LDA run on GeSSe, free-standing 2D crystal finished: mean distance to the nearest neighbour = 2.446 Å, height between the outermost atoms = 2.903 Å, lattice constant a = 3.444 Å, mean distance from the Ge site to its 6 nearest neighbours = 2.463 Å
PBE run on TiV2NbO8 [C2/m] finished: net magnetic moment = 0.2 μB/atom
HSE06@PBE run on cristobalite-type BAsO4 [I-4], +0.75% biaxial strain in the (110) plane finished: theoretical band gap = 6.5 eV
revPBE run on cadmium zinc oxide (CdZn5O6) [Cm], under biaxial strain of +1.2% in the (100) plane finished: energy relative to the unstrained cell = 2.319 meV/atom, mean in-plane stress, positive in tension = 2.240 GPa
PBE run on magnesium tin oxide (MgSnO2) [Imma], atomic ordering with Imm2 symmetry finished: energy relative to the Imma order = -0.001 meV/atom
rev-vdW-DF2 run on V2WMoTe8 [P-6m2] finished: volume = 25 Å³/atom
PBEsol run on tungsten iridium oxide (WIr3O8) [R-3], under biaxial strain of +2.4% in the (0001) plane finished: lattice constant a = 7.100 Å, lattice constant c = 8.173 Å, density = 12.40 g/cm³, mean distance to the nearest neighbour = 2.008 Å, shortest distance from W to its first shell of neighbours = 2.006 Å, longest distance from W to its first shell of neighbours = 2.006 Å
PBEsol run on orthorhombic barium indate, uniaxial strain ε = -0.75% along [100] finished: mean electron effective mass = 0.25 m_e
PBEsol run on gallium aluminum arsenide (GaAl2As3) [Imm2] (remark: without LO-TO splitting) finished: highest zone-center phonon frequency = 356 cm-1
PBE+D3(BJ) run on germanium carbide (GeC) [R-3m] (remark: doubtful) finished: lattice constant c = 20.61 Å
PET-OMAD-S (machine-learned potential) run on indium aluminum nitride (InAl3N4) [Cm] finished: volume = 12 Å³/atom
vdW-DF-cx run on W4S3Te5 [Pm], uniaxial strain ε = +1% along [010] finished: theoretical band gap = 0.0 eV
PBEsol run on YNiAl intermetallic [P-62m] finished: density = 5.483 g/cm³, mean distance to the nearest neighbour = 2.656 Å, lattice constant a = 7.013 Å, lattice constant c = 3.723 Å, mean distance from the Ni site to its first shell of neighbours = 2.714 Å; vs experimental value: a = 7.036, c = 3.839 Å (polycrystal, powder X-ray diffraction)
r2SCAN run on sodium tin arsenide (NaSn2As2) [R-3m], under biaxial strain of -0.75% in the (0001) plane finished: strain normal to the (0001) plane = 0.408 %
PBEsol run on TaMoSe3Te [P3m1] (remark: doubtful: it includes the strain energy of another functional's geometry) finished: formation energy = -0.6 eV/atom
MACE-MPA-0 (machine-learned potential) run on iron manganese nickel boride (Fe3MnNi2B6) [Amm2] finished: volume = 8 Å³/atom
PET-MAD-S 1.6 (machine-learned potential) run on gallium aluminum indium phosphide (GaAlInP3) [P3m1] finished: lowest optical phonon at the zone centre (negative if imaginary) = 61.27 cm⁻¹
PBEsol run on SnGeSb4Te8, free-standing 2D crystal (remark: doubtful: it includes the strain energy of another functional's geometry) finished: formation energy = -0.1 eV/atom
PBE run on GaSb [P4/mmm], at 3 GPa finished: density of states within about 0.2 eV of the Fermi level = 0.463 states/eV per atom
PBE run on lithium calcium titanium hydride (LiCaTiH6) [F-43m] finished: density = 1.612 g/cm³, mean distance to the nearest neighbour = 1.935 Å, lattice constant a = 7.464 Å, mean distance from the Ca site to its 12 nearest neighbours = 2.639 Å
PBEsol run on orthorhombic platinum silicide [Pnma], under biaxial strain of -1% in the (001) plane (remark: without LO-TO splitting) finished: highest zone-center phonon frequency = 408 cm-1
r2SCAN run on strontium titanium manganese oxide (Sr3Ti4Mn2O15) [C2/m] finished: net magnetic moment = 0.2 μB/atom
HSE06 run on Al4Ge [R-3m] finished: theoretical smallest direct gap = 1.005 eV
LDA run on In6TeS2Se3, free-standing 2D crystal, under an in-plane biaxial strain of +1.2% finished: ionization energy = 6.0 eV